Simulation summary

At the optPBE-vdW level, a PdCo<sub>5</sub>(10-10) slab (P-3m1) (thickness t = 8.8 Å) shows a density of states within about 0.2 eV of the Fermi level of 1.164 states/eV per atom, a spin polarisation near the Fermi level of -74.03 % and a largest spin moment on one atom of 1.921 μB.

According to HSE, a neutral N interstitial in Al<sub>7</sub>Cr (Fm-3m) (cell size N<sub>atoms</sub> = 32) (remark: doubtful) has a net spin moment of the cell of 14.52 μB.

According to GGA-PBEsol, a Fe atom occupying a Cu lattice site in CuAu-type InCuS<sub>2</sub> (sublattice concentration 1/8) has a net spin moment of the cell of 3.074 μB and a largest spin moment on one atom of 2.555 μB.

At the r²SCAN+D3(BJ) level, ZrTe3 (P21/m) shows a lattice constant a of 5.917 Å, a lattice constant b of 3.955 Å, a lattice constant c of 10.20 Å, a density of 6.654 g/cm³, a mean distance to the nearest neighbour of 2.870 Å and a β of the conventional cell of 97.70 °. As measured, it has a = 5.892, b = 3.923, c = 10.097 Å (powder X-ray diffraction, on the paper's own axes) and a density of 6970 kg/m³.

At the rVV10 level, a Sb atom occupying a Se lattice site (site 3 of 3) in Sn<sub>2</sub>ZrSe<sub>6</sub> (P-3m1) (sublattice concentration 1/24) shows a calculated gap between filled and empty levels of 0.000 eV.

According to r²SCAN, CoTiGe (Pnma) has a formation energy of -0.57 eV per atom.

According to HSE, a Cu<sub>5</sub>Mg(10-10) slab (R32) (thickness t = 3.9 Å) has a density of states within about 0.2 eV of the Fermi level of 0.296 states/eV per atom.

According to r²SCAN, a VTiZr<sub>2</sub>C<sub>4</sub>(11-20) slab (R3m) (thickness t = 7.9 Å) has a mean distance to the nearest neighbour of 2.104 Å, a distance between the film's outermost nuclei of 6.537 Å and a shortest distance between two atoms of 1.923 Å.

According to rev-vdW-DF2, neutral antisite Ga on the In sublattice (next to 2 As and 2 Sb) in Ga<sub>3</sub>In<sub>2</sub>AsSb<sub>4</sub> (Imm2) (vs. pure elements, 30 atoms/cell) (remark: doubtful: it includes the strain energy of another functional's geometry) has a formation energy of -0.28 eV.

At the GGA-PBEsol level, ZnZr<sub>2</sub>O (Cmcm) shows a calculated band gap of 0.00 eV.

At the TPSS level, a Br atom occupying a B lattice site (site 2 of 3) in YB<sub>4</sub> (P4/mbm) (doped with 3.12% bromine) shows a density of states within about 0.4 eV of the Fermi level of 0.160 states/eV per atom.

According to HSE12, the (100) surface of SrIrBN (P4/nmm) (9.4 Å film) has a calculated band gap of 0.00 eV.

At the SCAN level, a Ti atom occupying a Zr lattice site in Zr<sub>2</sub>Si (I4/mcm) (sublattice concentration 1/16) shows a density of states within about 0.4 eV of the Fermi level of 0.559 states/eV per atom.

According to GAM, a neutral Al vacancy (site 2 of 4) in Al<sub>8</sub>HfSc<sub>3</sub> (Cm) (vs. pure elements, 36 atoms/cell) (remark: doubtful: it includes the strain energy of another functional's geometry) has a formation energy of 3.33 eV.

At the DFT-LDA level, TlCdInBr6 (P312) shows a calculated band gap of 2.35 eV.

According to optB88-vdW, the (001) surface of triclinic IrTe2 (P-1) (8.5 Å film) has a work function of 5.07 eV. In experiments on IrTe2 (P-3m1), the work function is 5.3 eV (single crystal, (001) face, 298 K, photoemission secondary-electron edge).

According to r²SCAN, a Sb atom occupying a Sn lattice site in a sheet of SnSe (sublattice concentration 1/18) (remark: doubtful: the cells may differ in a second way, such as a distortion that only some of them made, so their differences needn't come from the stated change) has an ionization potential of 3.65 eV.

According to HSE, a Pb<sub>5</sub>SSe<sub>2</sub>Te<sub>2</sub>(100) slab (I4mm) (thickness t = 9.3 Å) has a calculated smallest direct gap of 1.206 eV.

According to GGA-PBEsol, Ni<sub>2</sub>Ru<sub>6</sub>Sc<sub>3</sub>Y (R3m) has a volume of 15.6 Å³ per atom.

At the M06-HF level, double perovskite La<sub>2</sub>LiSbO<sub>6</sub> shows a calculated widest gap near the Fermi level of 13.27 eV and a calculated gap between filled and empty levels of 13.27 eV.

At the GGA-PBEsol level, a (11-20) film of LaRhGe (about 8 Å thick (on the ordered crystal's own axes), with Pb for the outermost Ge) shows a density of states within about 0.2 eV of the Fermi level of 0.764 states/eV per atom.

According to HSE, neutral antisite Ca on the Cd sublattice in CdPdCa (Pnma) (vs. pure elements, 24 atoms/cell) (remark: doubtful: it includes the strain energy of another functional's geometry) has a formation energy of 0.49 eV.

According to rMS-RPBEl, a Zr atom occupying a Fe lattice site in FeB (Cmcm) (sublattice concentration 1/12) has a density of states within about 0.4 eV of the Fermi level of 0.544 states/eV per atom, a spin polarisation near the Fermi level of -29.93 %, a net spin moment of the cell of 13.82 μB and a largest spin moment on one atom of 1.484 μB.

At the HSE level, a neutral O vacancy (next to 1 Nb and 1 W) in NbWIrO9 (P3) (36-atom cell, from the pure elements) (remark: doubtful: it includes the strain energy of another functional's geometry) shows a formation energy of -0.59 eV.

At the TASK level, TlFeF6 (R-3) shows a largest spin moment on one atom of 4.378 μB.

At the GW (G0W0@PBEsol) level, an AlB<sub>2</sub>PAs<sub>2</sub>(100) slab (Imm2) (thickness t = 3.5 Å) shows a calculated band gap of 2.82 eV.

At the BEEF-vdW level, RuCo5Ni4 (Pm) (remark: doubtful: it includes the strain energy of another functional's geometry) shows a formation energy of 0.05 eV per atom.

According to N12, Ag<sub>4</sub>Au<sub>5</sub>Pt (P4/mmm) (remark: doubtful: it includes the strain energy of another functional's geometry) has a formation energy of -0.04 eV per atom.

At the rev-vdW-DF2 level, neutral antisite Rh on the Mg sublattice in RhMg<sub>2</sub>Ca (Cmcm) (vs. pure elements, 32 atoms/cell) (remark: doubtful: it includes the strain energy of another functional's geometry) shows a formation energy of 0.78 eV.

At the GW (G0W0@r²SCAN) level, a sheet of TeSe<sub>2</sub> (C2) (thickness of 5 layers) shows a calculated smallest direct gap of 1.984 eV.

According to HSE, Sc6C2PSe3 (P-1) has a density of states within about 0.4 eV of the Fermi level of 0.191 states/eV per atom.

At the GGA-PBEsol level, a neutral Pt vacancy in PdPtTiMg (F-43m) (vs. pure elements, 32 atoms/cell) shows a formation energy of 2.45 eV.